Computed values

Within GGA-PBE, a sheet of Bi2Te2S is found to have a calculated E_g of 0.86 eV.
Within HSE03, rhombohedral WS2 is found to have a calculated E_g of 1.26 eV. Experimentally, WS2 (R3m) has an optical gap of 2.07 eV (3R).
Ag4BrClI2 (space group I4mm) was studied in HSE, where its calculated E_g equals 2.16 eV.
A thin film exposing the (100) face of Mg1 O3 Si1 (thickness t ≈ 12 Å (ordered-cell indices), S substitution at the outermost O sites) was studied in HSEsol, where its calculated E_g equals 3.68 eV.
Within GGA-PBEsol, the (001) surface of RuIn3 (space group P42/mnm) (7.2 Å film) is found to have a calculated E_g of 0.00 eV.
The (100) surface of In3P2As (space group I-4m2) (4.3 Å film) was studied in HSE03, where its calculated E_g equals 2.18 eV.
a (11-20)-oriented trigonal C1 Ge6 Si1 surface (space group P3m1) (thickness t = 5.7 Å) was studied in GGA-PBEsol, where its calculated E_g equals 0.00 eV.
Within DFT-LDA, B3 MgO is found to have a calculated E_g of 3.49 eV. In the lab, MgO (rock-salt, Fm-3m) shows a band gap of 8.0 eV (approximate value).
Within HSE06@PBE, a (11-20)-oriented delafossite AgAlO2 surface (space group R-3m) (thickness t = 5.8 Å) is found to have a calculated E_g of 2.76 eV. Experimentally, bulk AgAlO2 (3-layer polytype, R-3m) has a band gap of 3.2 eV (powder, diffuse reflectance).
A two-dimensional (2D) nanosheet of monoclinic Bi2 Sb2 Se1 Te5 (space group P2/m) (2-layer slab) was studied in HSE, where its calculated E_g equals 0.66 eV.
Within r²SCAN+rVV10, hexagonal B1 N1 (space group P-6m2) is found to have a calculated E_g of 4.87 eV. When it is measured, the optical gap is 6.04 eV (deep-UV cryogenic micro-photoluminescence of the exciton).
Within WC, rhombohedral Bi1 Ga3 O7 (space group R3m) is found to have a calculated E_g of 0.44 eV.
monoclinic C3 Ge3 Si5 Sn1 (space group Pm) was studied in GGA-PBEsol, where its calculated E_g equals 0.00 eV.
Within DFT-LDA, orthorhombic Co1 Mo1 Si4 (space group Cmmm) is found to have a calculated E_g of 0.00 eV.
Within HSE, a (110)-oriented monoclinic As4 Os1 Ru1 surface (space group P2/m) (thickness t = 10.6 Å) is found to have a calculated E_g of 0.00 eV.
Al2B2PN3 (space group P-6m2) was studied in DFT-LDA, where its calculated E_g equals 0.00 eV.
Within GGA-PBE, a (11-20)-oriented trigonal C1 Mo1 N1 Nb1 surface (space group P3m1) (thickness t = 4.4 Å) is found to have a calculated E_g of 0.00 eV.
Within HSE, olivine LiFeAsO4 (space group Pnma) (remark: not the ground state) is found to have a calculated E_g of 2.44 eV.
Within PBE0, monoclinic La1 O3 Y1 (space group P21/m) is found to have a calculated E_g of 6.24 eV.
Within GGA-PBE, a (11-20)-oriented trigonal Mg1 Te2 Zn1 surface (space group P3m1) (thickness t = 8.9 Å) is found to have a calculated E_g of 2.17 eV.
trigonal Ga6 S2 Se3 Te1 (space group P321) was studied in PBE0, where its calculated E_g equals 2.58 eV.
Within r²SCANh, orthorhombic Al1 As4 In4 P1 (space group Imm2) is found to have a calculated E_g of 1.03 eV.
Hf4Sn3 (space group P6/mmm) was studied in SCAN, where its calculated E_g equals 0.00 eV.
Within DFT-LDA, a thin film exposing the (001) face of In1 P1 (approximately 14 Å thick, with Ga on the outermost In sites) is found to have a calculated E_g of 0.00 eV.
Within LAK, a (001)-oriented orthorhombic Ag2SO4 surface (space group Fddd) (thickness t = 6.1 Å) is found to have a calculated E_g of 2.04 eV. Experimentally, bulk Ag2SO4 (orthorhombic, Fddd) has a band gap of 3.86 eV (powder, 300 K, UV-vis-NIR diffuse reflectance).
Within HSE06@PBE, a (0001)-oriented rhombohedral LaOF surface (thickness t = 20.1 Å) is found to have a calculated E_g of 5.97 eV.
The (010) surface of In2GaAsP2 (space group Cc) (12.3 Å film) was studied in DFT-LDA, where its calculated E_g equals 1.06 eV.
Within HSE06@PBE, a two-dimensional (2D) nanosheet of rhombohedral Ga1 Te1 (space group R3m) (1-layer-thick film) is found to have a calculated E_g of 2.12 eV. Experimentally, Ga1 Te1 (C2/m) has a band gap of 1.67 eV (nanostructure, 4 layers, room-temperature photoluminescence peak).
Within HSE06@PBE, SiSSe (space group P3m1) is found to have a calculated E_g of 1.38 eV.
Within vdW-DF-cx, tetragonal ZrO2 is found to have a calculated E_g of 4.04 eV. Experimentally, ZrO2 (P42/nmc) has a band gap of 5.8 eV (tetragonal).
Within GGA-PBEsol, a (100)-oriented tetragonal C1 S1 Ti4 surface (space group I-4m2) (thickness t = 8.9 Å) is found to have a calculated E_g of 0.00 eV.
Within DFT-LDA, ZrSiC2 (space group R3m) is found to have a calculated E_g of 0.94 eV.